{"formula": "GeS", "sg": "Cmcm", "xc": "r2SCAN+rVV10", "effective mass of electrons in the layer plane [m_0]": 1.4, "electron DOS mass m_de [m_0]": 0.66, "CB effective density of states at 300 K [cm⁻³]": 1.3e+19, "energy separation between the two lowest conduction bands [eV]": 2.46, "m_h* [m_0]": 0.15, "in-plane hole mass [m_0]": 0.11, "lab value": "GeS (orthorhombic layered, Pnma): hole mass = 2.44 m_e (along c, 77 K, ARPES)"}
{"formula": "AgOsCl5", "sg": "C2/c", "xc": "r2SCAN+rVV10", "effective mass of electrons in the layer plane [m_0]": 11, "electron DOS mass m_de [m_0]": 15, "CB effective density of states at 300 K [cm⁻³]": 1.4e+21, "energy distance to the next-lowest conduction band with the same spin orientation [eV]": 0.00, "m_h* [m_0]": 6.5, "in-plane hole mass [m_0]": 5.2}